DFT results

compound; symmetry; case; functional; remark; result; lab value
B2 CsBr; -; structure from r2SCAN with the rVV10 vdW correction; G0W0 from PBE; -; computed energy band gap 7.08 eV; band gap 7.18 eV
NaYbS2; R-3m; -; r2SCAN+rVV10; -; "lattice parameter a 3.931 Å; cell parameter along the c axis 19.370 Å"; a = 3.901, c = 19.736 Å (293 K, diffraction)
PrRu4P12; Im-3; -; revPBE+D3; -; lattice parameter a 7.969 Å; a = 8.042 Å (filled skutterudite)
scheelite SrWO4; I41/a; on the r2SCAN structure; HSE06; -; computed smallest valence-to-conduction band separation at the same k-point 6.07 eV; -
magnesiochromite (Cr2MgO4); -; -; revPBE; -; atomic volume 10.8 Å3/atom; volume 10.33 Å³/atom (diffraction)
orthorhombic SnMgSrSe4; Fdd2; -; BEEF-vdW; -; E_f -1.13 eV atom⁻¹; -
cubic Sn3Ce; Pm-3m; -; PBE0; -; lattice parameter a 4.743 Å; a = 4.722 Å (ordered Cu3Au type)
chalcopyrite InCuTe2; -; -; r²SCAN; -; "elastic constant C33 66.9 GPa; elastic constant C44 29.9 GPa; elastic constant C66 30.3 GPa"; -
cubic YbTe; Fm-3m; structure from r2SCAN with the rVV10 vdW correction; HISS; -; computed smallest valence-to-conduction band separation at the same k-point 1.96 eV; -
TlAgTe2; I-4m2; -; vdW-DF-cx; -; E_f -0.01 eV atom⁻¹; formation enthalpy -62.1 kJ/mol (298 K, EMF)
cubic In3Gd; Pm-3m; -; GGA-PBE; -; lattice parameter a 4.675 Å; a = 4.606 Å (powder, 297 K, X-ray diffraction)
orthorhombic Cr3C2; -; -; optB88-vdW; -; E_f -0.14 eV atom⁻¹; formation enthalpy -0.177 eV/atom (298 K)
portlandite CaO2H2; -; -; rev-vdW-DF2; without LO-TO splitting; highest phonon wavenumber at q = 0 (without LO–TO splitting) 3632 cm⁻¹; highest zone-centre phonon 3645 cm⁻¹ (brucite type, powder, infrared spectroscopy)
NaLuS2; R-3m; on the r2SCAN structure; B3LYP; -; computed energy band gap 3.71 eV; -
Cs2Ag2TiS4; P42/mcm; on the r2SCAN+rVV10 structure; PBEsol-1/2; -; computed smallest valence-to-conduction band separation at the same k-point 2.59 eV; -
zinc-blende CdSe; F-43m; -; PBE0; -; "effective isotropic shear modulus μ 16.6 GPa; E (polycrystalline average) 44.9 GPa; isotropic Poisson ratio ν 0.354; elastic constant C11 64.0 GPa; elastic constant C12 44.8 GPa; elastic constant C13 44.8 GPa"; "CdSe (F-43m): Young's modulus 53 GPa (film, on GaSb (211)B substrate, nanoindentation); CdSe (P63mc): shear modulus 15.29 GPa (polycrystal, 295 K, from pulse-echo speeds of sound), Poisson's ratio 0.37"
trigonal Cd2EuP2; P-3m1; -; B3LYP; -; total magnetic moment per atom 1.40 μB per atom; saturation moment per atom 1.38 μB (trigonal CaAl2Si2-type, 1.8 K, magnetometry)
orthorhombic CdSb; Pbca; -; r²SCAN; -; atomic volume 29.5 Å3/atom; volume 28.46 Å³/atom (diffraction)
post-perovskite PtCaO3; -; -; rev-vdW-DF2; -; bulk modulus B 159 GPa; -
HoVO4; I41/amd; -; RPBE; -; atomic volume 13.8 Å3/atom; volume 12.98 Å³/atom (diffraction)
ScAlO3 perovskite; Pnma; -; rev-vdW-DF2; -; "lattice parameter a 5.242 Å; length of lattice vector b 7.241 Å; cell parameter along the c axis 4.943 Å"; a = 5.231, b = 7.2, c = 4.936 Å (293 K, diffraction, on the paper's own axes)
rhombohedral RbClO3; R3m; -; B3LYP; the highest polar mode's; TO(Γ) frequency 943 cm⁻¹; -
tetragonal LaOBr; P4/nmm; -; PBE0; -; computed energy band gap 6.19 eV; band gap 5.35 eV (powder, diffuse reflectance)
aragonite CaCO3; -; geometry optimized with r2SCAN; r2SCAN with independent particles and HSE06's gap; -; electronic dielectric constant 2.77; CaCO3 (R-3c): electronic permittivity 2.63 (in the basal plane, infrared reflectance)